DFT results

We ran DFT-LDA on PbBrI (space group R-3m, rhombohedral) (+1% isotropic strain within the (0001) plane) and found that its V/N is 36 Å3/atom.
When silver aluminum selenide (AgAlSe2) (space group R-3m, rhombohedral) is calculated with DFT-LDA, the V/N is 19 Å3/atom. In the lab, AgAlSe2 (I-42d) shows a volume of 23.83 Å³/atom (diffraction).
When cubic SiP2 is calculated with rev-vdW-DF2, the V/N is 16 Å3/atom. Experiment gives it a volume of 15.28 Å³/atom (diffraction).
We ran r2SCAN meta-GGA on CuO (space group P42/mmc) and found that its V/N is 11 Å3/atom. In experiments on CuO (C2/c), the volume is 10.13 Å³/atom (diffraction).
When kesterite Cu2ZnGeS4 (+1% isotropic strain within the (100) plane) is calculated with HSE06 hybrid DFT, the V/N is 19 Å3/atom.
When La2Fe2Si2C (space group C2/m) is calculated with HSE06 hybrid DFT, the V/N is 17 Å3/atom.
When CaAgAuIn intermetallic (space group F-43m, cubic) is calculated with MACE-MPA-0 (machine-learned potential), the V/N is 22 Å3/atom.
We ran DFT (PBEsol) on TiMoPd intermetallic (space group P4/nmm, tetragonal) and found that its V/N is 15 Å3/atom.
We ran DFT (PBEsol) on BiAlO2S (space group P4mm, tetragonal) and found that its V/N is 15 Å3/atom.
When RuIr7 intermetallic (space group Fm-3m, cubic) is calculated with GFN1-xTB (tight binding), the V/N is 15 Å3/atom.
When TiMoCu intermetallic (space group P4/nmm, tetragonal) is calculated with DFT (PBEsol), the V/N is 14 Å3/atom.
When zirconium zinc nitride (Zr3ZnN) (space group Pm-3m, cubic) is calculated with revTPSS, the V/N is 17 Å3/atom.
When InGa2AlAs4 (space group Pmm2) (+1.6% biaxial strain in the (100) plane) is calculated with SOGGA, the V/N is 24 Å3/atom.
When 27R-SiC is calculated with PET-OMat-S (machine-learned potential), the V/N is 10 Å3/atom. Experiment gives SiC (R3m) a volume of 10.34 Å³/atom (27-layer polytype, diffraction).
We ran PET-OMAD-S (machine-learned potential) on ZnTiN2 (space group P3m1) and found that its V/N is 10 Å3/atom.
When lithium calcium antimonide (Li4CaSb2) (space group R-3m, rhombohedral) is calculated with r2SCAN meta-GGA, the V/N is 22 Å3/atom.
When Mg2Ti2Pd intermetallic (space group I4/mmm, tetragonal) is calculated with OFR2, the V/N is 18 Å3/atom.
We ran r2SCAN+SOC on YCuOS (space group P4/nmm, tetragonal) (P = 5 GPa) and found that its V/N is 14 Å3/atom.
When MgInAl intermetallic (space group Imma, orthorhombic) is calculated with r2SCAN meta-GGA, the V/N is 22 Å3/atom.
We ran HSE06 hybrid DFT on AgScSe2 (space group I-42d) and found that its V/N is 28 Å3/atom.
When Zn2Hg2Se3Te (space group P3m1, trigonal) is calculated with r2SCAN+rVV10, the V/N is 27 Å3/atom.
When strontium titanium vanadium oxide (SrTiV2O8) (space group P-3m1, trigonal) is calculated with r2SCAN+D3(BJ), the V/N is 14 Å3/atom.
When zirconium selenide (ZrSe) (space group Cmcm, orthorhombic) is calculated with DFT (PBEsol), the V/N is 19 Å3/atom.
When yttrium iridium gold carbide (Y2IrAuC) (space group P4/mmm, tetragonal) is calculated with r2SCAN+SOC, the V/N is 19 Å3/atom.